First-principles data

tetragonal CaC2, +1% uniaxial strain along [110]
functional: GGA-PBEsol
mean atomic volume: 15.6 Å³/atom
observed: unstrained CaC2 (P-1): volume 16.32 Å³/atom (diffraction)

Pt
functional: PET-OMAD-S (machine-learned potential)
mean atomic volume: 15.0 Å³/atom
observed: volume 15.08 Å³/atom (diffraction)